Calculated properties

Q: What does DFT-PBEsol give for Be_In in Pd-In compound Pd3In (Pm-3m, no. 221) (1 in 8)?
A: The electronic DOS in a window of about ±0.4 eV centered on the Fermi energy is 0.773 states/eV per atom.

Q: What does DFT-PBEsol give for Ta_Y (13-fold site) in Y-Ir-Au compound Y4Ir3Au (P4/mmm, no. 123) (25% Ta)?
A: The electronic DOS in a window of about ±0.4 eV centered on the Fermi energy is 0.656 states/eV per atom.

Task: estimate the DFT-PBEsol result for Y_Hf (next to 9 Hf, 1 Mo and 4 Pd) in Hf-Mo-Pd compound Hf4MoPd (P4/mmm, no. 123) (1 in 16).
Answer: electronic DOS in a window of about ±0.4 eV centered on the Fermi energy 1.169 states/eV per atom

Q: What does DFT-PBEsol give for Mn2NiGe (manganese nickel germanide) (P4/mmm, no. 123)?
A: The electronic DOS in a window of about ±0.4 eV centered on the Fermi energy is 0.876 states/eV per atom, the spin polarization ratio near the Fermi energy is -0.27 % and the largest on-site spin moment is 2.280 μB.

Q: What does BLYP give for CoF2 (Pa-3) (remark: not the ground state)?
A: The electronic DOS in a window of about ±0.4 eV centered on the Fermi energy is 1.185 states/eV per atom, the spin polarization ratio near the Fermi energy is -99.72 % and the largest on-site spin moment is 2.663 μB.
When CoF2 (rutile, P42/mnm) is measured, the ordered moment is 2.57 μB (powder, for Co, neutron diffraction).

Q: What does HISS give for neutral Ta_Hf (next to 3 S and 3 Se) in Hf2TaS2Se4 (P3m1, no. 156) (36-atom cell)?
A: The electronic DOS in a window of about ±0.4 eV centered on the Fermi energy is 0.285 states/eV per atom.

Task: estimate the DFT-PBEsol result for Ge substituting for Bi in Zr6RhBi2 (P-62m) (1 in 6).
Answer: electronic DOS in a window of about ±0.4 eV centered on the Fermi energy 0.880 states/eV per atom

Q: What does DFT-PBEsol give for vanadium replacing niobium in ordered Ta0.75Nb0.25Mo (P4/mmm, no. 123) (1 in 4)?
A: The electronic DOS in a window of about ±0.4 eV centered on the Fermi energy is 0.695 states/eV per atom.

Q: What does DFT-PBEsol give for Li substituting for Mg in Ba2MgIrO6 (Fm-3m) (1 in 4) (remark: not the ground state; doubtful)?
A: The electronic DOS in a window of about ±0.4 eV centered on the Fermi energy is 0.340 states/eV per atom, the spin polarization ratio near the Fermi energy is 24.67 % and the largest on-site spin moment is 0.913 μB.

Q: What does DFT-r2SCAN give for Y6In2CO (Fm-3m)?
A: The electronic DOS in a window of about ±0.4 eV centered on the Fermi energy is 0.400 states/eV per atom.

Q: What does DFT-HSE06 give for a neutral F vacancy (next to 1 Al and 1 Co) in CoAl2F9 (P-3m1) (36-atom cell)?
A: The electronic DOS in a window of about ±0.4 eV centered on the Fermi energy is 0.121 states/eV per atom, the spin polarization ratio near the Fermi energy is -100 %, the total spin moment m_s of the cell is 11 μB and the largest on-site spin moment is 3.344 μB.

Task: estimate the DFT-PBEsol result for neutral H_i in La-Sc-Zn compound La2ScZn (P4mm, no. 99) (32-atom cell).
Answer: electronic DOS in a window of about ±0.4 eV centered on the Fermi energy 1.133 states/eV per atom